DFT results

Au2ScYGe2 (P3m1) (+0.8% biaxial strain in the (0001) plane) was studied in HSE06 (remark: doubtful: the average over energy may be far from the value at the Fermi level itself, and can even change the other way), where its density of states within about 0.2 eV of the Fermi energy equals 0.182 states/eV per atom.

Within HSE06, InVHfN (P-3m1) is found to have a theoretical band gap of 0.00 eV.

Within r2SCAN, Zn4BeSe5 (I-4m2) is found to have a formation enthalpy of -0.85 eV per atom.

Within HSE06, Ni2PdCo (P4/mmm) (remark: doubtful: it relaxed to a cell whose proportions differ from the given one's by over 8%) is found to have a formation enthalpy of -0.26 eV per atom.

AlRhRuNb (I-4m2) was studied in PBEsol (remark: without LO-TO splitting), where its highest-frequency Γ mode without LO–TO splitting equals 313 cm⁻¹.

Within MS-B86bl, Zr2As (I4/mmm) is found to have a density of states within about 0.2 eV of the Fermi energy of 0.599 states/eV per atom.

Within MS-PBEl, potassium calcium iodide (R-3) is found to have a volume of 49.0 Å³ per atom.

Within r2SCAN, PtNb2 (I4/mcm) (at 3 GPa) is found to have a density of states within about 0.2 eV of the Fermi energy of 0.864 states/eV per atom.

TiWNbC3 (P3m1) was studied in r2SCAN, where its wavenumber of the lowest-lying optical phonon at the Brillouin zone centre (negative if imaginary) equals 85.93 cm⁻¹.

ZnPd3Ag2 (P4/mmm) was studied in HSE06, where its volume equals 15.6 Å³ per atom.

Within DD-RSH-CAM+SOC, TiLa2PbO6 (P21/c) is found to have a theoretical minimum direct band gap of 3.553 eV.

Within PBEsol, HfYB4 (P6/mmm) (1 + 1 superlattice) is found to have a bulk resistivity at room temperature of 7.6 uOhm cm.

Hg3SSe2 (Imm2) was studied in PBEsol (remark: doubtful: two programs disagree under PBEsol; metallic, and in good metals electrons carry most of the heat; the lattice part leaves out scattering by electrons, so may be too high), where its directionally averaged lattice thermal conductivity κ_L at 300 K equals 0.991 W/(m·K) and its directionally averaged lattice thermal conductivity at 300 K without isotope scattering equals 0.993 W/(m·K).

GaInZn4Sr2Ge2 (Amm2) was studied in PET-OMAD-S (machine-learned potential), where its volume equals 20.5 Å³ per atom.

Within PBEsol, NbTlBa2O6 (Fm-3m) is found to have a low-frequency dielectric constant of 64.6.

Within PBEsol, aluminum phosphate (P21) (-2.4% biaxial strain in the (001) plane) is found to have a volume of 15.2 Å³ per atom. Experimentally, unstrained AlPO4 (P3221) has a volume of 12.88 Å³/atom (298 K, diffraction).

SnCu2MgTe4 (I-42m) was studied in PBEsol, where its ρ equals 5.518 g/cm³, its average nearest-neighbor distance equals 2.617 Å, its lattice parameter along the a axis equals 6.189 Å, its lattice parameter c equals 12.27 Å and its average distance from the Sn site to its 4 nearest neighbors equals 2.800 Å.

Ga4InP5 (R3m) was studied in r²SCAN+SOC (remark: doubtful: it includes the strain energy of another functional's geometry), where its formation enthalpy equals -0.47 eV per atom.

Within r2SCAN, AgPdMg4 (P4/mmm) is found to have a bulk resistivity × MFP, c direction of 11.38 10⁻¹⁶ Ω m².

Within PET-OMat-S (machine-learned potential), BaRu2GeP (I4mm) is found to have a bulk modulus of 65 GPa.

Within HSE06, YLa3O6 (Cm) is found to have a formation energy referenced to the C2/m phases of Y2O3 and La2O3 of 20.06 meV atom⁻¹.

Within SCAN+rVV10, AuAg3S2 (R-3m) is found to have a formation enthalpy of -0.08 eV per atom.

TiMnRhGe (F-43m) (+0.8% biaxial strain in the (001) plane) was studied in LDA (remark: without LO-TO splitting), where its highest-frequency Γ mode without LO–TO splitting equals 270 cm⁻¹.

Hg2Pb2SeTe3 (R-3m) (on the lattice of Pb2Sn2SeTe3) was studied in r²SCAN+rVV10 (remark: doubtful), where its density of states within about 0.2 eV of the Fermi energy equals 0.243 states/eV per atom.

PbCdF6 (R-3) was studied in HSE06 (remark: doubtful: it relaxed to a cell whose proportions differ from the given one's by over 8%), where its volume equals 17.8 Å³ per atom.

Within r2SCAN, Cd7Se5Te2 (R3m) is found to have a harmonic mean of the directional hole effective masses of 0.325 m_e.

Within HSE06, SrLiP (P-6m2) (+1.2% biaxial strain in the (11-20) plane) is found to have a perpendicular strain ε_⊥ along the (11-20) normal of -0.414 %.

chromium(III) fluoride (R-3c) was studied in mTASK, where its net magnetization equals 0.75 Bohr magnetons per atom.

Within r2SCAN, Al2Ca2SrAs4 (C2/m) is found to have a ρ of 3.632 g/cm³, an average nearest-neighbor distance of 2.607 Å, a lattice parameter along the a axis of 14.07 Å, a unit cell dimension b of 4.148 Å, a lattice parameter c of 10.64 Å and a conventional unit cell angle β of 129.9 deg.

Zn3Pt2Mg (P6/mmm) was studied in PBEsol, where its volume equals 15.9 Å³ per atom.

AuLaOS (Cmme) was studied in LDA (remark: without LO-TO splitting), where its highest-frequency Γ mode without LO–TO splitting equals 455 cm⁻¹.

Within N12, Fe2As (P4/nmm) (remark: doubtful: it relaxed to a cell whose proportions differ from the given one's by over 8%) is found to have a net magnetization of 0.94 Bohr magnetons per atom.